- Al$_{2}$InGaO$_{6}$ (space group P-3m1): PBEsol elastic stiffness coefficient c<sub>13</sub> 126.5 GPa, elastic stiffness coefficient c<sub>33</sub> 343.0 GPa, elastic stiffness coefficient c<sub>44</sub> 118.4 GPa, Poisson's ratio (Hill) 0.299, polycrystalline longitudinal elastic wave velocity v<sub>l</sub> 7.795 km/s, speed of sound (shear waves, polycrystal) 4.170 km/s
- GaBr<sub>2</sub>I (space group C2/m, No. 12): PET-OMAD-S+D3(BJ) (machine-learned potential) lowest optical-branch frequency at the BZ center (negative for an imaginary mode) 21.64 cm^-1
- KNaTl<sub>2</sub>Cl<sub>4</sub> (space group P2/m, No. 10): PBEsol K<sub>0</sub> 22 GPa
- Sr<sub>2</sub>GaNbO<sub>6</sub> (space group Fm-3m, No. 225): r2SCAN+D3(BJ)-ATM heat of formation -3.02 eV per atom
- TaAu (space group P4/nmm, No. 129): MS-PBEl V/N 17.2 Å³ per atom
- β-Ga2O3 (space group C2/m), +2% biaxial strain in the (001) plane, other dimensions held: r2SCAN lowest optical-branch frequency at the BZ center (negative for an imaginary mode) 109.9 cm^-1, orientationally averaged electronic relative permittivity ε<sub>r</sub>,∞ 3.843, directionally averaged long-wavelength refractive index 1.960 [measured: unstrained Ga2O3 (C2/m): electronic permittivity = 3.7 (from n squared); unstrained Ga2O3 (β, C2/m): refractive index = 1.95 (at 589 nm)]
- In (space group R-3m): r2SCAN V/N 26.3 Å³ per atom [measured: In (I4/mmm): volume = 26.02 Å³/atom (diffraction)]
- Ag2InBO4 (space group I-4): SevenNet-0 (machine-learned potential) heat of formation -1.20 eV per atom
- K<sub>2</sub>SnSTe<sub>2</sub> (space group P3m1, No. 156): SG4 V/N 31.5 Å³ per atom
- PdNi<sub>2</sub>Al (space group P4/mmm, No. 123), pressurized to 2.5 GPa: EAM (force field) (remark: without LO-TO splitting) highest-frequency Γ mode without LO–TO splitting 312 cm^-1
- Ca<sub>2</sub>PtO<sub>4</sub> (space group Cmmm, No. 65): PBEsol (remark: without LO-TO splitting) highest-frequency Γ mode without LO–TO splitting 537 cm^-1
- Ag<sub>2</sub>ScF<sub>5</sub> (space group Immm, No. 71), pressurized to 6 GPa: PBEsol lowest optical-branch frequency at the BZ center (negative for an imaginary mode) 74.51 cm^-1, orientationally averaged electronic relative permittivity ε<sub>r</sub>,∞ 3.320, directionally averaged long-wavelength refractive index 1.822
- Be3Hg2SSe4 (space group R3m): PBEsol lowest optical-branch frequency at the BZ center (negative for an imaginary mode) 10.66 cm^-1
- Ta<sub>2</sub>CuAs<sub>4</sub> (space group P-4m2, No. 115): HSE06 calculated band gap 0.00 eV
- Pb<sub>2</sub>CuO<sub>2</sub>F<sub>2</sub> (space group I4/mmm, No. 139): HSE06 V/N 14.7 Å³ per atom
- Be<sub>2</sub>PN<sub>3</sub> (space group Cmc2<sub>1</sub>, No. 36): evGW@r2SCAN calculated minimum direct energy gap 7.204 eV